AuIn5Se8 (space group F-43m) by PET-OMAD-S (machine-learned potential) => enthalpy of formation -0.4 eV atom⁻¹
MoReSe4, 2D form, under an in-plane biaxial strain of -1% by DFT-LDA => workfunction 4.5 eV
SrHfO3 (strontium hafnium oxide) (space group P4/mbm) by MACE-MPA-0 (machine-learned potential) => volume per atom 14 A^3/atom
WSSe (space group P-6m2), pressurized to 3 GPa by HSE06@PBE => computed bandgap 0.8 eV [experimental value: WSSe (P3m1): optical gap 1.89 eV (film, 1 layer, 4 K, reflectance contrast and photoluminescence)]
V2TaTiC4 (space group C2/m) by r2SCAN meta-GGA => density of states within about 0.2 eV of the Fermi energy 0.421 states/eV per atom
GaAlO3 (space group R-3) by GW (G0W0 from PBE) => computed minimum direct energy gap 6.013 eV [experimental value: GaAlO3 (alloy, R-3c): band gap 6.45 eV (film, XPS energy-loss onset)]
Au3Ga (space group Pm-3m) by PET-OMat-S (machine-learned potential) => enthalpy of formation -0.1 eV atom⁻¹
MgSnO2 (space group P2_1/m) by PBE+D3(BJ) => volume per atom 16 A^3/atom
B20 manganese silicide (space group P2_13), (001) plane strained biaxially by -2.25% by DFT-LDA => magnetic moment per atom 0.2 μ_B/atom [experimental value: unstrained MnSi (B20, P213): saturation moment per atom 0.2 μB (spontaneous moment per Mn; helimagnetic in zero field)]
W2TeO9 (space group P4/mmm), -2% biaxial strain in the (001) plane by r2SCAN meta-GGA => computed bandgap 1.0 eV
ZrAg3B2 (space group P6/mmm) by PET-OMat-S (machine-learned potential) => Hill shear modulus 53.58 GPa, modulus of elasticity (Hill average) 142.5 GPa, C11 183.2 GPa, C12 116.5 GPa, C13 111.9 GPa, C33 212.6 GPa
MAX-phase Nb2CGa by SevenNet-0 (machine-learned potential) => volume per atom 15 A^3/atom